First-principles data

Q: What does PBE give for Hg substituting for Si in SiAl7 (P4/mmm) (1 in 8)?
A: The average DOS within approximately ±0.4 eV of the Fermi level is 0.404 states/eV per atom.

Task: estimate the HSE06@PBE result for the (100) surface of Cd2HgSSe2 (Imm2) (4.3 Å film).
Answer: CBM depth below vacuum 3.79 eV

Q: What does PBEsol give for the point defect $\mathrm{Ru_{Ni}}$ (site 1 of 2) in Ni$_{3}$CoSi$_{8}$ (Cmmm) (substitution level 1/6)?
A: The substitution energy is 0.31 eV.

Q: What does MS2 give for Nb$_{3}$Ta$_{5}$C$_{2}$N$_{2}$ (Pm) (remark: doubtful: it includes the strain energy of another functional's geometry)?
A: The ΔH$_{f}$ is -0.72 eV atom⁻¹.

Task: estimate the PBE result for the point defect $\mathrm{V_{Pt}}^{0}$ in Pt$_{2}$Rh (P$\bar{3}$m1) (Rh-rich limit, 27-atom supercell under +1.5% (0001) biaxial strain ({111} of the parent cubic lattice)).
Answer: formation energy E$_{f}$ 1.09 eV

Q: What does MACE-MPA-0 (machine-learned potential) give for Mg$_{3}$CaO$_{4}$ (Pm$\bar{3}$m)?
A: The volume per atom is 11.0 Å^3/atom.

Task: estimate the r2SCAN result for the MnSr$_{2}$O$_{4}$ (001) surface (I4/mmm) (film thickness 6.3 Å) (remark: not the ground state).
Answer: total magnetic moment per atom 0.43 μ_B/atom

Task: estimate the LAK result for VTiO$_{4}$ (Cmmm).
Answer: average DOS within approximately ±0.4 eV of the Fermi level 0.308 states/eV per atom, spin polarization near the Fermi level 99.75 % and maximum spin magnetic moment on a single atom 1.026 μ_B

Task: estimate the PBE0@PBE result for a two-dimensional crystal of Sn$_{2}$NBr (Pmn2$_{1}$) (1-layer).
Answer: calculated VBM–CBM gap 1.45 eV

Q: What does PBEsol give for a (110)-oriented surface of titanium monosilicide (TiSi) (Fm$\bar{3}$m) (film thickness 5.4 Å)?
A: The work function Φ is 4.52 eV.

Task: estimate the MACE-MPA-0 (machine-learned potential) result for the point defect $\mathrm{V_{Al}}^{0}$ in ordered Ga$_{0.75}$Al$_{0.25}$N (Amm2) (vs. pure elements, 32 atoms/cell).
Answer: formation energy E$_{f}$ 8.57 eV

Q: What does PBE+D3(BJ) give for a two-dimensional crystal of ZrHf$_{3}$S$_{4}$Se$_{4}$ (P3m1) (1-layer)?
A: The energy of cleavage is 0.43 J m⁻².

Task: estimate the PBEsol result for the CoW$_{2}$B$_{2}$ (100) surface (Immm) (film thickness 4.7 Å).
Answer: mean nearest-neighbor separation 2.046 Å, slab thickness d between the centres of the outermost atoms 3.092 Å and shortest interatomic distance 1.809 Å

Q: What does PBE0 give for cotunnite-type barium dihydride?
A: The calculated max. energy gap near E$_{F}$ is 4.516 eV and the calculated energy of the lowest unoccupied state relative to the highest occupied state is 4.516 eV.

Q: What does rVV10 give for a sheet of NbW2S6 (Cm) (1 layer)?
A: The work function Φ is 5.90 eV.

Task: estimate the PBE result for the Ga$_{3}$PAs$_{2}$ (010) surface (Imm2) (film thickness 6.0 Å).
Answer: specific surface energy 0.62 J m⁻²

Task: estimate the PBE result for ZnCd$_{3}$Mg$_{2}$O$_{6}$ (C2/m).
Answer: electron band mass 0.18 m₀

Q: What does revPBE give for the point defect $\mathrm{V_{Ti}}^{0}$ (next to 3 C and 3 N) in Ti$_{4}$C$_{3}$N (R$\bar{3}$m) (vs. pure elements, 32 atoms/cell) (remark: doubtful: it includes the strain energy of another functional's geometry)?
A: The formation energy E$_{f}$ is 6.65 eV.

Task: estimate the HSE06 result for the point defect $\mathrm{V_{O}}^{0}$ (next to 1 O, 2 Si and 1 Sn) in SnGeSi$_{2}$O$_{8}$ (Cmmm) (periodic cell with 24 atoms).
Answer: calculated max. energy gap near E$_{F}$ 3.491 eV and calculated energy of the lowest unoccupied state relative to the highest occupied state 3.491 eV

Task: estimate the LDA result for the orthorhombic nickel monogermanide (100) surface (Pnma) (film thickness 10.5 Å).
Answer: specific surface energy 2.21 J m⁻²

Q: What does PBE give for the (11-20) surface of CuPt-ordered InGaAs2 (R3m) (8.3 Å film)?
A: The ionization potential is 4.92 eV.

In experiments on the (110) surface of GaP (F-43m), the surface energy is 1.5 J/m² (single crystal, (110) face, indentation bend fracture).
Q: What does PBE give for a (110)-oriented surface of gallium(III) phosphide (GaP) (film thickness 3.9 Å)?
A: The specific surface energy is 0.57 J m⁻².

Q: What does PBEsol give for the Ni$_{3}$Pd (010) surface (P2$_{1}$/m) (film thickness 7.2 Å)?
A: The specific surface energy is 2.31 J m⁻².

Task: estimate the PBE result for the γ-aluminium hydride (010) surface (film thickness 11.1 Å).
Answer: slab thickness d between the centres of the outermost atoms 10.60 Å and shortest interatomic distance 1.607 Å

Task: estimate the r2SCAN result for the point defect $\mathrm{V_{Ge}}^{0}$ in Heusler Pd$_{2}$LiGe (periodic cell with 32 atoms).
Answer: mean outward displacement of first-shell atoms from the defect site 0.031 Å and largest displacement magnitude among host-lattice atoms 0.048 Å

In experiments on Al2Cu (I4/mcm), a = 6.06 Å (C16) and the density is 4.36 g/cm³ (θ).
Task: estimate the PBEsol result for θ-Al2Cu (I4/mcm).
Answer: lattice constant a 6.031 Å, c 4.800 Å, density 4.471 g/cm3, mean nearest-neighbor separation 2.512 Å and shortest interatomic distance 2.400 Å

Task: estimate the PBEsol+D3(BJ) result for a two-dimensional crystal of ordered GaSe$_{0.5}$S$_{0.5}$ (R3m) (number of layers: 2) (remark: doubtful).
Answer: ionization potential 5.45 eV

Task: estimate the r2SCAN result for ordered Na$_{0.25}$Li$_{0.75}$H (Pm$\bar{3}$m).
Answer: density 1.018 g/cm3, mean nearest-neighbor separation 2.136 Å, lattice constant a 4.273 Å, average bond length from Na to its 6 closest atoms 2.136 Å and average bond length from Li to its 6 closest atoms 2.136 Å

Experimentally, the (100) surface of Ga2O3 (C2/m) has an electron affinity of 4 eV (single crystal, (100) face, photoemission spectroscopy).
Task: estimate the PBE result for the beta-gallia (100) surface (C2/m) (film thickness 6.1 Å).
Answer: CBM depth below vacuum 4.97 eV

Q: What does LDA give for the point defect $\mathrm{V_{S}}^{0}$ in sphalerite (zinc(II) sulfide) (periodic cell with 32 atoms)?
A: The mean outward displacement of first-shell atoms from the defect site is -0.349 Å and the largest displacement magnitude among host-lattice atoms is 0.349 Å.

Q: What does PBE give for the point defect $\mathrm{Si_{Ni}}^{0}$ in Ni$_{2}$ScSi$_{2}$ (I4/mmm) (periodic cell with 25 atoms)?
A: The average DOS within approximately ±0.4 eV of the Fermi level is 0.519 states/eV per atom.

Experimentally, CuCl2 (C2/m) has a volume of 21.92 Å³/atom (diffraction).
Task: estimate the PBE+D3(BJ) result for tolbachite (cupric chloride) (remark: doubtful: a missing or small moment may come from starting with too little spin, or none).
Answer: volume per atom 21.0 Å^3/atom